Simulation summary

Nb3CN2 (space group Pmmn) (-3% (001) biaxial strain) was studied in DFT-PBE, where its maximum first-shell C–neighbour separation r_max equals 2.184 Å and its strain component in the direction normal to (001) equals 2.967 %.

Within MACE-MPA-0 (machine-learned potential), CdBaOS (space group Cmcm) (remark: without LO-TO splitting) is found to have a highest Γ-point phonon frequency of 530 cm⁻¹.

MgZnO2 (space group Pmc21) (+1.6% uniaxial strain along [100]) was studied in DFT-r2SCAN, where its E_strained − E_unstrained equals 1.127 meV atom⁻¹ and its uniaxial stress (+ tensile, − compressive) equals 1.907 GPa.

As measured, Cu3SbSe4 (I-42m) has a volume of 22.59 Å³/atom (diffraction). Within DFT-r2SCAN, Cu3SbSe4 (space group I-42m) is found to have a volume per atom of 22.7 Å3/atom.

gamma-Si3N4 was studied in non-SCC DFTB (tight binding), where its energy difference ΔE with respect to the P31c phase equals 724.3 meV atom⁻¹.

Within revPBE+D3(BJ), anti-CdCl2-type Cs2O (space group R-3m) (-1.5% biaxial strain in the (0001) plane) is found to have a frequency of the lowest Γ-point optical mode (negative values denote imaginary frequencies) of 51.57 cm⁻¹.

Within DFT-HSE06, VBiO4 (space group P4/nbm) (+1% (001) biaxial strain) is found to have a computed band gap Eg of 2.35 eV.

In the lab, unstrained Zn13Sr (Fm-3c) shows a volume of 16.37 Å³/atom (diffraction). Within DFT-PBEsol, Zn13Sr (space group Fm-3c) (-1% (001) biaxial strain) is found to have a volume per atom of 15.3 Å3/atom.

Within DFT-r2SCAN, VInMg2O6 (space group Cc) is found to have a formation enthalpy of -2.48 eV atom⁻¹.

KCaWNbO6 (space group F-43m) was studied in DFT-PBE, where its formation enthalpy equals -2.47 eV atom⁻¹.

Ca3ReH7 (space group P63/mmc) was studied in DFT-PBEsol, where its formation enthalpy equals -0.52 eV atom⁻¹.

Within DFT-r2SCAN, ZrTa3Nb4N8 (space group P3m1) (+0.5% biaxial strain in the (0001) plane) is found to have a volume per atom of 10.9 Å3/atom.